First-principles data

We ran r²SCAN on the neutral point defect Vac_Se (site 1 of 2) in Sc5AsSe4 (space group Immm) (supercell of 30 atoms) and found that its density of states within about 0.4 eV of the Fermi energy is 0.560 states/eV per atom.

When the point defect In_Au in Hf2AuN (space group P6_3/mmc) (1/8 substitution) is calculated with r²SCAN, the density of states within about 0.4 eV of the Fermi energy is 0.362 states/eV per atom.

When Nb substituting for W (site 1 of 5) in W5GeSi9 (space group I4mm) (5% Nb) is calculated with GGA-PBEsol, the density of states within about 0.4 eV of the Fermi energy is 0.166 states/eV per atom.

We ran rev-vdW-DF2 on a neutral In vacancy in AgCu3In (space group P-1) (30-atom cell) and found that its density of states within about 0.4 eV of the Fermi energy is 0.324 states/eV per atom.

When the neutral point defect Vac_In in Mg4Pd3In (space group P4/mmm) (supercell of 32 atoms) is calculated with HSE12, the density of states within about 0.4 eV of the Fermi energy is 0.267 states/eV per atom.

We ran vdW-DF2 on the point defect As_P in Sc8P3S4O (space group R-3m) (1/6 substitution) and found that its density of states within about 0.4 eV of the Fermi energy is 0.448 states/eV per atom.

When Pt8CuAg (space group P4/m) is calculated with GGA-PBEsol, the density of states within about 0.4 eV of the Fermi energy is 1.123 states/eV per atom, the arithmetic mean of the Voigt and Reuss shear moduli is 66.73 GPa, the E_VRH is 184.1 GPa, the ω_max(Γ) of the simulation cell is 196.8 cm⁻¹, the energy relative to the composition-weighted average of Pt4Cu and Pt4Ag in their I4/m forms is -0.272 meV atom⁻¹ and the Poisson's ratio ν_H in the Hill approximation is 0.380.

We ran r²SCAN on the point defect Pt_Au in Ti3Ni2Au3 (space group P-62m) (1/9 substitution) and found that its density of states within about 0.4 eV of the Fermi energy is 0.769 states/eV per atom.

When Bi substituting for Mo in MoAl5 (space group R-3c) (1 in 8) is calculated with r²SCAN, the density of states within about 0.4 eV of the Fermi energy is 0.339 states/eV per atom.

We ran GGA-PBEsol on a neutral Al vacancy (site 4 of 4) in FeAl5 (space group P21/m) (36-atom cell) and found that its density of states within about 0.4 eV of the Fermi energy is 0.427 states/eV per atom.

We ran GGA-PBEsol on the point defect Mn_Ir (site 2 of 2) in Ru3Ir2 (space group P-6m2) (with 25% manganese) and found that its density of states within about 0.4 eV of the Fermi energy is 0.893 states/eV per atom.

We ran GGA-PBEsol on Cu3Nb2O8 (space group P-1) (remark: not the ground state) and found that its density of states within about 0.4 eV of the Fermi energy is 0.295 states/eV per atom, its spin polarization around the Fermi energy is -8.60 % and its maximum local spin moment is 0.541 μ_B. Experiment gives it an ordered moment of 0.69 μB (triclinic, polar helicoidal magnetic phase, powder, for Cu, 1.6 K).